- CoNiSn₂ (space group Pnnm): PW91 electronic density of states near the Fermi level (within about 0.2 eV) 0.640 states/eV per atom
- La2FeAlO6 (space group P4/mmm), at 3 GPa: PBE electronic density of states near the Fermi level (within about 0.2 eV) 0.269 states/eV per atom, spin polarization around the Fermi energy -57.62 %
- TiVSi₄ (space group F222), ε_biax = +2% in the (100) plane, all other strains zero: r2SCAN electronic density of states near the Fermi level (within about 0.2 eV) 0.346 states/eV per atom, strain energy Es 13.51 meV/atom, half-trace of the in-plane stress tensor (compression negative) 7.798 GPa
- Ni2GeSi (space group Pmm2), +2.4% uniaxial strain along [100]: LDA electronic density of states near the Fermi level (within about 0.2 eV) 0.287 states/eV per atom, mean Fermi velocity ⟨vF⟩ 5.940 10⁵ m/s, strain energy Es 1.122 meV/atom, uniaxial stress σ (positive in tension) 0.988 GPa
- Fe₄Pt (space group R-3m), lattice parameters set to Fe₄Co values: BLYP electronic density of states near the Fermi level (within about 0.2 eV) 0.844 states/eV per atom, spin polarization around the Fermi energy -39.13 %, maximum spin magnetic moment on a single atom 2.564 μ_B
- RuNiGe₂ (space group P2₁/m), biaxially strained by +1.2% in the (001) plane: LDA electronic density of states near the Fermi level (within about 0.2 eV) 0.417 states/eV per atom, strain energy Es 3.171 meV/atom, half-trace of the in-plane stress tensor (compression negative) 2.986 GPa
- R8 Ge, biaxially strained by +2.4% in the (0001) plane: LDA (remark: doubtful: the average over energy may be far from the value at the Fermi level itself, and can even change the other way) electronic density of states near the Fermi level (within about 0.2 eV) 0.161 states/eV per atom
- InGaNAs (space group P3m1): PBE+SOC electronic density of states near the Fermi level (within about 0.2 eV) 0.098 states/eV per atom
- CaLaTi₂O₆ (space group Fm-3m), lattice parameters set to CaLaRu₂O₆ values: PBE electronic density of states near the Fermi level (within about 0.2 eV) 0.277 states/eV per atom
- Ta₃W₄Ag (space group Pm), at 15 GPa: MS2 electronic density of states near the Fermi level (within about 0.2 eV) 0.669 states/eV per atom
- ordered GeS₀.₅Se₁.₅ (space group P3m1): LDA electronic density of states near the Fermi level (within about 0.2 eV) 0.244 states/eV per atom, Hill-averaged shear modulus GH 20.54 GPa, Young's modulus (Voigt–Reuss–Hill average) 52.89 GPa, stiffness matrix element C11 128.7 GPa, stiffness matrix element C12 49.82 GPa, stiffness matrix element C13 21.82 GPa
- Ge₂Al₂Te₅ (space group P-3m1), at 4 GPa: LDA (remark: doubtful) electronic density of states near the Fermi level (within about 0.2 eV) 0.169 states/eV per atom
- LiNb2O5 (space group Cmmm), +0.75% uniaxial strain along [010]: PBEsol electronic density of states near the Fermi level (within about 0.2 eV) 0.205 states/eV per atom, strain energy Es 0.560 meV/atom, uniaxial stress σ (positive in tension) 1.958 GPa
- NiAg2Cu4 (space group I4mm), -3% biaxial strain in the (001) plane: vdW-DF-C09 electronic density of states near the Fermi level (within about 0.2 eV) 0.359 states/eV per atom
- LiAg₇ (space group Fm-3m), shear strain of +1.5% between the [001] and [110] directions: PBEsol (remark: doubtful: the k-mesh, or the interpolation on it, may be too coarse) electronic density of states near the Fermi level (within about 0.2 eV) 0.285 states/eV per atom
- AgNiPBr (space group R3m), at 4.5 GPa: PBE electronic density of states near the Fermi level (within about 0.2 eV) 0.639 states/eV per atom, mean Fermi velocity ⟨vF⟩ 3.145 10⁵ m/s
- RuPdNi₂Si₂Ge₂ (space group Pm): PBEsol electronic density of states near the Fermi level (within about 0.2 eV) 0.275 states/eV per atom
- Ba₃Al₂Si₂ (space group Immm): MS2 electronic density of states near the Fermi level (within about 0.2 eV) 0.427 states/eV per atom
- Co4AgCu3 (space group I4/mmm), +2.4% uniaxial strain along [001], other dimensions held: optB86b-vdW electronic density of states near the Fermi level (within about 0.2 eV) 1.054 states/eV per atom, spin polarization around the Fermi energy -71.57 %, maximum spin magnetic moment on a single atom 1.726 μ_B
- L12 PdAu3 (space group Pm-3m): LDA (remark: doubtful) electronic density of states near the Fermi level (within about 0.2 eV) 0.311 states/eV per atom
- BaZrS₂ (space group R-3m), [1-100] axis strained uniaxially by +1.5%: PBE electronic density of states near the Fermi level (within about 0.2 eV) 0.513 states/eV per atom, mean Fermi velocity ⟨vF⟩ 3.753 10⁵ m/s, strain energy Es 0.944 meV/atom, uniaxial stress σ (positive in tension) 0.960 GPa
- MoIr (space group R-3m): r2SCAN electronic density of states near the Fermi level (within about 0.2 eV) 0.753 states/eV per atom, mean Fermi velocity ⟨vF⟩ 6.622 10⁵ m/s
- Mn₂AlB₂ MAB phase: PBEsol electronic density of states near the Fermi level (within about 0.2 eV) 0.541 states/eV per atom, spin polarization around the Fermi energy 19.07 %, maximum spin magnetic moment on a single atom 0.347 μ_B; vs expt.: ordered moment 0.71 μB (for Mn, 1.6 K, neutron powder diffraction)
- Fe₆CoPt (space group P4/mmm), [110] axis strained uniaxially by -1.2%: PBE electronic density of states near the Fermi level (within about 0.2 eV) 0.610 states/eV per atom, spin polarization around the Fermi energy -45.23 %, maximum spin magnetic moment on a single atom 2.749 μ_B, strain energy Es 0.838 meV/atom, uniaxial stress σ (positive in tension) -1.694 GPa